Calculations on ZnY (space group Pm-3m) (on the lattice of MgY) with DFT-PBEsol yield a mean NN distance of 3.254 Å and a ⟨d⟩ from the Zn site to its 8 NNs of 3.254 Å.
Calculations on intermetallic Sc2HfZr3Zn6 (space group I4mm) (under biaxial strain of -1% in the (001) plane) with hybrid DFT (HSE06) yield a calculated E_g of 0.00 eV.
Calculations on CoCu8 (space group I4/mmm) with PET-OMat-S (machine-learned potential) yield a volume of 11.7 Å³ per atom.
Calculations on PtNi2Al3 (space group P4/mmm) with PET-OMat-S (machine-learned potential) yield a heat of formation of -0.74 eV per atom.
Calculations on HgF2 (space group P42/mnm) with hybrid DFT (HSE06) yield a volume of 16.8 Å³ per atom. As measured, HgF2 (Fm-3m) has a volume of 14.17 Å³/atom (diffraction).
With PET-OMat-S (machine-learned potential), we obtain for B2Al3As4Sb (space group Imm2) a frequency of the lowest Γ-point optical mode (negative values denote imaginary frequencies) of 62.45 1/cm.
Calculations on PtP (platinum phosphide) (space group R-3m) (under biaxial strain of -3% in the (0001) plane) with PET-MAD-S 1.6 (machine-learned potential) yield a volume of 16.7 Å³ per atom.
Calculations on AgZn2AlSe4 (silver zinc aluminum selenide) (space group Pm) with PET-OMat-S (machine-learned potential) yield a bulk elastic modulus of 51 GPa.
With DFT-PBEsol, we obtain for intermetallic RuCoIr6 (space group P4/mmm) (5 GPa) a volume of 13.4 Å³ per atom.
Calculations on rock-salt CdTe (space group Fm-3m) (-0.8% uniaxial strain along [001]) with DFT-PBEsol yield a density of states within about 0.2 eV of the Fermi energy of 0.457 states/eV per atom, an average v_F of 6.025 10⁵ m/s, a strain energy E_s of 0.522 meV per atom and a uniaxial tensile stress (negative in compression) of -0.723 GPa.
With TASK, we obtain for SnBiTe3 (tin bismuth telluride) (space group P2_1/m) (remark: doubtful) a density of states within about 0.2 eV of the Fermi energy of 0.485 states/eV per atom.
Calculations on Al6N2P3As (space group P3m1) (at 4 GPa) with DFT (r2SCAN) yield a volumetric change of -3.547 %.
Calculations on BSe (space group R-3m) (4 GPa) with PET-OMAD-S+D3(BJ) (machine-learned potential) yield a volume of 14.2 Å³ per atom.
With DFT-PBEsol, we obtain for Ge2BiSbSe6 (space group Cm) a density of 6.598 g cm⁻³, a mean NN distance of 2.760 Å, a unit-cell edge length a of 21.84 Å, a cell parameter along the b axis of 3.919 Å, a c lattice constant of 5.584 Å and an angle between the a and c axes of the conventional cell of 90.19 deg.
With HISS, we obtain for ZrRuCoMg (space group F-43m) a calculated E_g of 0.00 eV.
With PET-OMat-S (machine-learned potential), we obtain for MoBaAsO6 (space group P-31m) a volume of 15.1 Å³ per atom.
With DFT-PBEsol, we obtain for intermetallic Nb4MnRu (space group Pmma) a density of states within about 0.4 eV of the Fermi energy of 0.751 states/eV per atom and a total-energy difference E − E(ordered Pmmn) of 4.433 meV per atom.
Calculations on HfMnCoRh (space group F-43m) with WC yield a density of states within about 0.2 eV of the Fermi energy of 0.504 states/eV per atom, an average v_F of 3.237 10⁵ m/s, an electron spin polarization in an energy window around E_F of 25.40 % and a highest spin moment of any atom of 3.634 μB.
With hybrid DFT (HSE06), we obtain for Al6Ga2N6AsP (space group Cm) a calculated minimum direct band gap of 0.406 eV.
Calculations on intermetallic VMoFe (space group P4/nmm) (in the VCrFe lattice) with DFT (LDA) yield a total magnetic moment per atom of 0.33 μ_B/atom.
Calculations on A15 Cr3Pt (space group Pm-3n) with HISS (remark: doubtful: a missing or small moment may come from starting with too little spin, or none) yield a volume of 12.1 Å³ per atom. When it is measured, the volume is 13.03 Å³/atom (diffraction).
Calculations on TiNbSb (titanium niobium antimonide) (space group Pnma) with DFT (r2SCAN) yield a v_t (polycrystal) of 2.822 km s⁻¹ and a Debye temperature from elastic wave velocities of 350.4 K.
With DFT (r2SCAN), we obtain for La2WO6 (space group Pmn21) (-2.25% biaxial strain in the (001) plane, other dimensions held) a total (electronic + ionic) dielectric constant of 19.9.
Calculations on Zr2Pr2O5S2 (space group I4/mmm) (10 GPa) with DFT-PBEsol yield a volume of 15.9 Å³ per atom.
With DFT (r2SCAN), we obtain for Zn3Mg2SSe4 (space group R3m) a heat of formation of -1.10 eV per atom.
With PBEsol+D3(BJ), we obtain for Sb2Ga2SSe5 (space group Cm) (+1.5% [001] uniaxial strain) a calculated E_g of 0.35 eV.
Calculations on Y2InAlN4 (yttrium indium aluminum nitride) (space group C2/m) with PET-OMat-S+D3(BJ) (machine-learned potential) yield a volume of 12.4 Å³ per atom.
With BLYP+D3, we obtain for Mg2SnZnO4 (magnesium tin zinc oxide) (space group P2/m) (8 GPa) (remark: doubtful) a m_e* of 0.49 m_0.
With DFT (r2SCAN), we obtain for CsAg2AuS2 (cesium silver gold sulfide) (space group C2/c) (in the RbAg2AuS2 lattice) a mean NN distance of 2.557 Å and a ⟨d⟩ from the Cs site to its 18 NNs of 3.926 Å.
With rVV10, we obtain for C2H16Ga9N (space group P2_1) a density of 2.864 g cm⁻³, a mean NN distance of 1.485 Å, a unit-cell edge length a of 6.471 Å, a cell parameter along the b axis of 11.26 Å, a c lattice constant of 10.94 Å and an angle between the a and c axes of the conventional cell of 97.46 deg.
Calculations on intermetallic La5Bi3 (space group P6_3/mcm) with DFT (LDA) (remark: doubtful: it includes the strain energy of another functional's geometry) yield a heat of formation of -0.90 eV per atom.
Calculations on ZrMgK2Se3S (space group Pm) with hybrid DFT (HSE06) yield a unit-cell edge length a of 6.903 Å, a cell parameter along the b axis of 3.935 Å, a c lattice constant of 7.845 Å, a density of 3.774 g cm⁻³ and a mean NN distance of 2.807 Å.